r²SCAN gives Lu7Y2Pd6Cu (P4mm) (remark: the magnetic order is undecided) a largest atomic magnetic moment of 0.32 μB, a saturation magnetization of 0.03 T, an absolute DOS spin polarization at EF of 8 % and an energy by which FM order is favored over the best competing order of -4 meV per magnetic atom. r²SCAN predicts that La2Yb (P-3m1) has a largest atomic magnetic moment of 0.05 μB, a saturation magnetization of 0.01 T, an absolute DOS spin polarization at EF of 20 % and an energy by which FM order is favored over the best competing order of 12 meV per magnetic atom. r2SCAN+U gives LiNiO2 (I41/amd) a largest atomic magnetic moment of 1.19 μB, a saturation magnetization of 0.35 T, an absolute DOS spin polarization at EF of 100 % and an energy by which FM order is favored over the best competing order of 14 meV per magnetic atom. r²SCAN predicts that Lu4Ir2Sb3 (P-3m1) (remark: the magnetic order is undecided) has a largest atomic magnetic moment of 0.33 μB, a saturation magnetization of 0.04 T, an absolute DOS spin polarization at EF of 39 % and an energy by which FM order is favored over the best competing order of 0.0 meV per magnetic atom. r²SCAN gives TiCuGa (P63/mmc) (remark: the magnetic order is undecided) a largest atomic magnetic moment of 0.55 μB, a saturation magnetization of 0.00 T, an absolute DOS spin polarization at EF of 0.0 % and an energy by which FM order is favored over the best competing order of -4 meV per magnetic atom. r2SCAN+rVV10 predicts that LiMn2O3(OH)3 (Cm) has a largest atomic magnetic moment of 2.42 μB, a saturation magnetization of 0.00 T and an energy by which FM order is favored over the best competing order of -15 meV per magnetic atom. r²SCAN gives orthorhombic TiPd martensite (remark: the magnetic order is undecided) a largest atomic magnetic moment of 0.70 μB, a saturation magnetization of 0.00 T, an absolute DOS spin polarization at EF of 0.0 % and an energy by which FM order is favored over the best competing order of -2 meV per magnetic atom. r²SCAN gives La3Y2Si3 (P63/mcm) a largest atomic magnetic moment of 0.20 μB, a saturation magnetization of 0.12 T, an absolute DOS spin polarization at EF of 17 % and an energy by which FM order is favored over the best competing order of 16 meV per magnetic atom. r2SCAN+rVV10 predicts that Ca2TaO4 (Pbca) (remark: the magnetic order is undecided) has a largest atomic magnetic moment of 0.29 μB, a saturation magnetization of 0.10 T, an absolute DOS spin polarization at EF of 74 % and an energy by which FM order is favored over the best competing order of 0.0 meV per magnetic atom. r²SCAN gives KCuMnS2 (I-4m2) a largest atomic magnetic moment of 3.95 μB, a saturation magnetization of 0.00 T and an energy by which FM order is favored over the best competing order of -163 meV per magnetic atom. r²SCAN gives Li4IrH3 (P-6m2) a largest atomic magnetic moment of 0.07 μB, a saturation magnetization of 0.01 T, an absolute DOS spin polarization at EF of 3 % and an energy by which FM order is favored over the best competing order of 1.1 meV per magnetic atom. r2SCAN+rVV10 gives MgRhAl (P4/nmm) (remark: the magnetic order is undecided) a largest atomic magnetic moment of 0.20 μB, a saturation magnetization of 0.06 T, an absolute DOS spin polarization at EF of 2 % and an energy by which FM order is favored over the best competing order of 1.5 meV per magnetic atom. r²SCAN gives Na2Sm3Hg2Tl2 (I4/mmm) (remark: 4f moments left out; the magnetic order is undecided) a largest atomic magnetic moment of 0.19 μB, a saturation magnetization of 0.05 T, an absolute DOS spin polarization at EF of 11 % and an energy by which FM order is favored over the best competing order of 14 meV per magnetic atom. PBE predicts that Ni2MnIn (Fm-3m) has a largest atomic magnetic moment of 3.54 μB, a saturation magnetization of 0.89 T, an absolute DOS spin polarization at EF of 33 % and an energy by which FM order is favored over the best competing order of 52 meV per magnetic atom. In the lab, it shows an ordered moment of 3.7 μB (for Mn, 15 K, XMCD) and a saturation moment per atom of 1.11 μB (L2_1). r2SCAN+U+rVV10 predicts that Cs2CdVBr6 (Fm-3m) has a largest atomic magnetic moment of 2.60 μB, a saturation magnetization of 0.00 T and an energy by which FM order is favored over the best competing order of -2 meV per magnetic atom. PBEsol predicts that V3Pd7PH4 (Pmmm) has a largest atomic magnetic moment of 1.21 μB, a saturation magnetization of 0.20 T and an absolute DOS spin polarization at EF of 31 %. r²SCAN predicts that CsRu2B2 (I4/mmm) (remark: the magnetic order is undecided) has a largest atomic magnetic moment of 0.28 μB, a saturation magnetization of 0.06 T, an absolute DOS spin polarization at EF of 1 % and an energy by which FM order is favored over the best competing order of 0.0 meV per magnetic atom. r²SCAN gives Ti2Cu2Ga (P4/mbm) a largest atomic magnetic moment of 0.32 μB, a saturation magnetization of 0.00 T, an absolute DOS spin polarization at EF of 0.0 % and an energy by which FM order is favored over the best competing order of -7 meV per magnetic atom. r²SCAN predicts that SmCrS3 (Pnma) (remark: 4f moments left out) has a largest atomic magnetic moment of 2.70 μB, a saturation magnetization of 0.00 T and an energy by which FM order is favored over the best competing order of -21 meV per magnetic atom. PBE gives TiVNiBe3 (R3m) a largest atomic magnetic moment of 1.35 μB, a saturation magnetization of 0.44 T, an absolute DOS spin polarization at EF of 2 % and an energy by which FM order is favored over the best competing order of 23 meV per magnetic atom. r²SCAN predicts that Sr2TiTaO5S (P4mm) has a largest atomic magnetic moment of 0.43 μB, a saturation magnetization of 0.00 T, an absolute DOS spin polarization at EF of 0.0 % and an energy by which FM order is favored over the best competing order of -14.5 meV per magnetic atom. r²SCAN predicts that CuGa2O4 (P-1) has a largest atomic magnetic moment of 0.64 μB, a saturation magnetization of 0.00 T and an energy by which FM order is favored over the best competing order of -19.5 meV per magnetic atom. r²SCAN predicts that Ti4Mo2ZnGe (R3m) has a largest atomic magnetic moment of 0.77 μB, a saturation magnetization of 0.11 T and an absolute DOS spin polarization at EF of 4 %. r²SCAN gives Ti2Ag2Al (I4/mmm) a largest atomic magnetic moment of 0.72 μB, a saturation magnetization of 0.00 T, an absolute DOS spin polarization at EF of 0.0 % and an energy by which FM order is favored over the best competing order of -6 meV per magnetic atom.